NiCuLaGe2 (space group Cmme, orthorhombic), aluminum replacing germanium (5-fold site), 1 in 12 by DFT-LDA (remark: doubtful: it includes the strain energy of another functional's geometry) => substitution energy E_sub 0.64 eV
In6ZnBa (space group P4/mmm, tetragonal), neutral hydrogen interstitial defect, 32-atom cell by r2SCAN+D3(BJ)-ATM => density of states within about 0.4 eV of the Fermi energy 0.268 states/eV per atom
ullmannite (nickel antimonide sulfide), germanium replacing antimony, 1 in 8 by DFT-LDA => density of states within about 0.4 eV of the Fermi energy 0.476 states/eV per atom
tetragonal CuSrO2, yttrium replacing strontium, 1 in 8 by HSE06 hybrid DFT => density of states within about 0.4 eV of the Fermi energy 0.130 states/eV per atom
NbRuP (space group Pnma), (010) surface, 5.6 Å film by GGA-PBEsol => calculated E_gap 0.00 eV
SrMg6AlIn (space group P4mm) by optB88-vdW => cell volume per atom 25.2 Å³ per atom
Li2BrI (space group I-42d), (110) surface, 8.6 Å film by DFT-LDA => electron affinity 2.52 eV
Ir4PdNiSi4 (space group C2/m, monoclinic) by SevenNet-l3i5 (machine-learned potential) => bulk modulus K 187 GPa
plumbous oxide (space group Pnma, orthorhombic) by LAK (remark: doubtful) => electron effective mass 0.31 m_e
chalcopyrite cadmium germanium diarsenide, gallium replacing germanium, 1 in 8 by GGA-PBEsol => substitution energy E_sub -0.04 eV
Cu7LaO12 (space group Im-3, cubic) by r2SCAN meta-GGA => length of lattice vector a 7.286 angstrom
RhMn3Te8, neutral Mn vacancy in a sheet, 36-atom cell by GGA-PBEsol => density of states within about 0.4 eV of the Fermi energy 0.514 states/eV per atom, degree of spin polarisation around EF -5.34 %, net magnetic moment of the simulation cell (spin only) 19.99 μ_B, max. atomic spin moment ms 2.945 μ_B
Rh3YB2 (space group P6/mmm, hexagonal), aluminum replacing boron, 1 in 12 by GGA-PBEsol => density of states within about 0.4 eV of the Fermi energy 0.376 states/eV per atom
ordered Hf0.75Ti0.25O2 (space group Pm, monoclinic), phosphorus replacing oxygen (site 4 of 8), 1 in 32 by r2SCAN meta-GGA => calculated E_LUMO − E_HOMO 0.421 eV
Ga3AlNP3 (space group Pmm2), Ge substituting for Al, 1 in 4 by r2SCAN+rVV10 => substitution energy E_sub 2.00 eV
hexagonal C40 titanium disilicide, (0001) surface plane, 10.9 Å film by r2SCAN meta-GGA => calculated E_gap 0.00 eV; vs lab value: bulk TiSi2 (Fddd): band gap 0 eV (a metal, no gap)
GaAl3AsSb3 (space group P3m1) by GGA-PBEsol => formation enthalpy -0.14 eV per atom
SrM (space group P63/mmc, hexagonal), neutral vacancy on the iron sublattice (site 1 of 5), 64-atom cell, from the pure elements by r2SCAN+rVV10 (remark: doubtful: it includes the strain energy of another functional's geometry) => ΔEf 3.88 eV
SnSeTe (space group Pnma, orthorhombic), (010) surface plane, 8.0 Å film by MS-B86bl => electron affinity 4.32 eV
Co3Rh3W2 (space group P-6m2, hexagonal) by PBEsol+DMFT => maximum long-time d-shell magnetic moment in the paramagnetic phase 0.322 μ_B, maximum instantaneous local moment of a d shell 1.501 μ_B
Yb3Si5 (space group P31m) by r2SCAN+SOC => density of states within about 0.4 eV of the Fermi energy 3.570 states/eV per atom
ZnCo2Ge (space group P4/mmm, tetragonal), (110) surface plane, 8.0 Å film by GGA-PBEsol => calculated E_gap 0.00 eV
CuSn3O4, 2D sheet by HISS (remark: doubtful) => work function Φ 4.96 eV
zirconium disulphide, 2D sheet by DFT-LDA => ionisation energy 6.72 eV
Mg3Tb (space group Fm-3m) by PBEsol+SOC => max. atomic spin moment ms 5.602 μ_B, largest orbital moment magnitude on any atom 1.955 μ_B
GaScY2N4 (space group C2/m, monoclinic), neutral scandium-on-gallium antisite, 32-atom cell, from the pure elements by HSE06 hybrid DFT (remark: doubtful: it includes the strain energy of another functional's geometry) => ΔEf -4.33 eV
InLa2SrN (space group P2/m, monoclinic), germanium replacing indium, 1 in 6 by vdW-DF3-opt1 => density of states within about 0.4 eV of the Fermi energy 0.559 states/eV per atom
LaCa4 (space group R-3m, rhombohedral), neutral vacancy on the lanthanum sublattice, 35-atom cell, Ca-rich by HSE06 hybrid DFT (remark: doubtful: it includes the strain energy of another functional's geometry) => ΔEf 1.33 eV
InPtMg, (100)-oriented film, about 14 Å thick, with Ga for the outermost In by HSE06 hybrid DFT => density of states within about 0.2 eV of the Fermi energy 0.188 states/eV per atom
PdIrCa6Sr2 (space group Fm-3m, cubic), neutral iridium-on-calcium antisite, 40-atom cell, from the pure elements by HSE06 hybrid DFT (remark: doubtful: it includes the strain energy of another functional's geometry) => ΔEf 0.46 eV
Ni2Co5 (space group C2/m, monoclinic), (001) surface plane, 5.4 Å film by HSE06 hybrid DFT => calculated E_gap 0.00 eV
AlInO3, (100)-oriented film, about 10 Å thick (on the ordered crystal's own axes) by r2SCAN meta-GGA => calculated E_gap 2.36 eV